Computed values

| Crystal | Space group | Case | experimental value | Functional | Remark | Result |
|---|---|---|---|---|---|---|
| cubic GaCo₂Fe | Fm-3m | - | volume = 11.80 Å³/atom (diffraction) | PBEsol | - | volume per atom 11 Å^3/atom |
| BaSrMg4Ti4O14 | Cm | - | - | optPBE-vdW | doubtful | electron band mass 1.27 mₑ |
| rhombohedral Al₃CuTi₂ | R-3m | neutral Cu monovacancy (V_{Cu}), 48-atom cell | - | r²SCAN | - | N(E) within ~0.4 eV of E_F 0.844 states/eV per atom |
| monoclinic Ge₂TeS₆ | C2/m | - | - | r2SCAN+rVV10 | - | mean bond length at the S site for 3-fold coordination 2.498 angstrom |
| La7Ac | Fm-3m | - | - | PBEsol | - | Γ-point frequency of the computational cell's topmost phonon branch 97.65 cm-1; enthalpy of mixing ΔH_mix with respect to pure Fm-3m actinium and Fm-3m lanthanum 5.222 meV atom⁻¹; Poisson's ratio (Hill) 0.195; longitudinal acoustic velocity (polycrystalline average) 2.820 km/s; transverse sound velocity v_t of the polycrystalline aggregate 1.736 km/s; Debye temperature Θ_D from the average sound velocity 174.8 K |
| hexagonal Ga₂Au₂Sb | P6₃/mmc | - | - | r²SCAN | - | N(E) within ~0.4 eV of E_F 0.342 states/eV per atom |
| ThSi2-type YSi₂ | - | Bi replacing Si (Bi_{Si}), 1 in 20 | - | MACE-MPA-0 (machine-learned potential) | doubtful: it relaxed to a cell whose proportions differ from the given one's by over 8% | energy of substitution 2.0 eV |
| monoclinic Al₂Zn₉Sc₃ | C2/m | - | - | r²SCAN | - | a-axis length 12.78 angstrom; lattice parameter b 9.140 angstrom; c lattice constant 4.108 angstrom |
| HgZnSe₂ | P-4m2 | B-on-Zn substitution, 1 in 8 | - | HSE06 | - | computed max. energy gap near E_F 0.719 eV; computed E_LUMO − E_HOMO 0.000 eV |
| rhombohedral Y₂PTe | R3m | La replacing Y (La_{Y}) (3-fold site), 1 in 14 | - | AM05 | - | N(E) within ~0.4 eV of E_F 0.441 states/eV per atom |
| monoclinic Pb₂AgClBr₄(100) surface | C2/m | 11.9 Å film | - | r²SCAN | - | IP 6.7 eV |
| cubic antiperovskite Ca₃GeO | - | Zr replacing Ca (Zr_{Ca}), 1 in 21 | - | r2SCAN+rVV10 | doubtful: it includes the strain energy of another functional's geometry | energy of substitution 1.9 eV |